{"formula": "NaAgF2", "sg": "P2_1/m", "case": "+2% uniaxial strain along [100], other dimensions held", "xc": "DD-RSH-CAM", "theoretical E_g (direct) [eV]": 6.192}
{"formula": "MgV2Rh3", "sg": "P4/mmm", "xc": "PBEsol", "lowest Γ-point phonon frequency excluding acoustic modes (imaginary reported as negative) [cm-1]": 88.74}
{"formula": "FePt2Ni", "sg": "P4/mmm", "case": "-1.5% uniaxial strain along [001]", "xc": "HSE06", "average volume per atom [Å^3/atom]": 14}
{"formula": "FeCoNi2", "sg": "P4/mmm", "xc": "PBEsol+DMFT", "largest paramagnetic-state d-shell local moment at long times [μ_B]": 2.314, "maximum instantaneous local moment of a d shell [μ_B]": 2.620}
{"formula": "BaLaAu2As2", "sg": "P-3m1", "case": "on the lattice of BaLaNi2As2", "xc": "r2SCAN", "⟨d_NN⟩ [Å]": 2.667, "⟨d_NN⟩ (Au site, 3-fold coordination) [Å]": 2.423}
{"formula": "NbIr3", "sg": "P6_3/mmc", "xc": "mBEEF", "ΔE_f [eV atom⁻¹]": -0.7}
{"formula": "WMoIrCo", "sg": "Pmmm", "case": "-1.2% biaxial strain in the (001) plane", "xc": "r²SCAN+SOC", "average volume per atom [Å^3/atom]": 14}
{"formula": "Mg2Cd2Hg2TeS5", "sg": "C2", "xc": "HSE06", "lowest Γ-point phonon frequency excluding acoustic modes (imaginary reported as negative) [cm-1]": 24.05}
{"formula": "BaNi2Cd", "sg": "R-3m", "case": "on the lattice of BaRh2Cd", "xc": "r2SCAN", "remark": "without LO-TO splitting", "ω_max(Γ) [cm-1]": 166}
{"formula": "Nb2WSi6", "sg": "C222", "case": "on the lattice of V2WSi6", "xc": "OFR2", "near-Fermi-level density of states (DOS, window half-width ≈ 0.2 eV) [states/eV per atom]": 0.300}
{"formula": "LaTiNiAs2", "sg": "I-4m2", "xc": "PET-OMat-S (machine-learned potential)", "single-crystal elastic constant C44 [GPa]": 31.56, "ν_VRH": 0.331, "longitudinal wave velocity of the polycrystalline aggregate [km s⁻¹]": 4.415, "polycrystalline transverse sound velocity [km s⁻¹]": 2.219, "θ_D^el [K]": 274.9}
{"formula": "SrZn2O3", "sg": "Immm", "xc": "SevenNet-0 (machine-learned potential)", "lowest Γ-point phonon frequency excluding acoustic modes (imaginary reported as negative) [cm-1]": 92.70}
{"formula": "super-Cmcm InSb", "case": "+1.2% uniaxial strain along [100]", "measured": "unstrained InSb (zinc blende, F-43m): highest zone-centre phonon = 180 cm⁻¹ (Raman spectroscopy)", "xc": "r2SCAN", "remark": "without LO-TO splitting", "ω_max(Γ) [cm-1]": 162}
{"formula": "SrNbO3", "sg": "I4/mcm", "xc": "PBEsol", "near-Fermi-level density of states (DOS, window half-width ≈ 0.4 eV) [states/eV per atom]": 0.256}
{"formula": "KAgC2", "sg": "P4/mmm", "case": "-0.75% biaxial strain in the (110) plane", "xc": "PBEsol", "elastic strain energy [meV atom⁻¹]": 1.513, "half-trace of the in-plane stress tensor (compression negative) [GPa]": -1.405}
{"formula": "Cd5S4Te", "sg": "R3m", "xc": "r²SCAN+D3(BJ)", "remark": "doubtful: the gap is so narrow that the bands may be inverted", "m_e* [m₀]": 0.11}
{"formula": "Nb5Hf", "sg": "C2/m", "xc": "HSE06", "theoretical VBM–CBM gap [eV]": 0.0}
{"formula": "CaZn3SeTe3", "sg": "R3m", "case": "+1.6% biaxial strain in the (0001) plane, other dimensions held", "xc": "HSEsol", "theoretical E_g (direct) [eV]": 1.982}
{"formula": "BaNiZn", "sg": "P63/mmc", "xc": "LDA", "near-Fermi-level density of states (DOS, window half-width ≈ 0.2 eV) [states/eV per atom]": 0.507}
{"formula": "Mn2CoAl", "sg": "F-43m", "case": "-1% uniaxial strain along [001]", "xc": "HSE06", "average volume per atom [Å^3/atom]": 13}
{"formula": "CN", "sg": "Pnnm", "case": "-4.5% biaxial strain in the (010) plane", "xc": "HSE06", "average volume per atom [Å^3/atom]": 6}
{"formula": "Rb2NaInI2Cl2", "sg": "P2/m", "xc": "LDA", "m_e* [m₀]": 0.55}
{"formula": "4H-ZnS", "case": "+2.4% uniaxial strain along [11-20]", "xc": "PET-OMat-S (machine-learned potential)", "elastic strain energy [meV atom⁻¹]": 3.332, "stress along the uniaxial loading direction (positive for tension) [GPa]": 2.157}
{"formula": "Ti2AgAl3", "sg": "Cmmm", "case": "-0.75% biaxial strain in the (010) plane", "xc": "PET-OMat-S (machine-learned potential)", "remark": "without LO-TO splitting", "ω_max(Γ) [cm-1]": 336}
{"formula": "VMnIrNi", "sg": "Pmmm", "xc": "r2SCAN", "remark": "doubtful", "lowest Γ-point phonon frequency excluding acoustic modes (imaginary reported as negative) [cm-1]": 155.6}
{"formula": "Zr4NiCu", "sg": "I422", "xc": "MS-PBEl", "average volume per atom [Å^3/atom]": 19}
{"formula": "La2Cu2Zn", "sg": "Immm", "xc": "PET-OMat-S (machine-learned potential)", "Hill shear modulus [GPa]": 18.82, "Hill Young's modulus E_H [GPa]": 50.91, "ν_VRH": 0.353, "longitudinal wave velocity of the polycrystalline aggregate [km s⁻¹]": 3.416, "polycrystalline transverse sound velocity [km s⁻¹]": 1.628, "θ_D^el [K]": 194.6}
{"formula": "TiGa", "sg": "Amm2", "xc": "HSE06", "ΔE_f [eV atom⁻¹]": -0.4}
{"formula": "VIr3", "sg": "P6_3/mmc", "measured": "VIr3 (Pm-3m): volume = 13.83 Å³/atom (diffraction)", "xc": "PBEsol", "average volume per atom [Å^3/atom]": 14}
{"formula": "Ta3NbMo2", "sg": "P4/mmm", "xc": "HSE12s", "near-Fermi-level density of states (DOS, window half-width ≈ 0.2 eV) [states/eV per atom]": 0.826}
{"formula": "NaLaOsH6", "sg": "F-43m", "xc": "PBEsol+D3(BJ)", "single-crystal elastic constant C44 [GPa]": 37.19, "ν_VRH": 0.270, "longitudinal wave velocity of the polycrystalline aggregate [km s⁻¹]": 4.295, "polycrystalline transverse sound velocity [km s⁻¹]": 2.411, "θ_D^el [K]": 368.1}
{"formula": "ReCoB2", "sg": "Amm2", "xc": "MACE-MPA-0 (machine-learned potential)", "average volume per atom [Å^3/atom]": 9}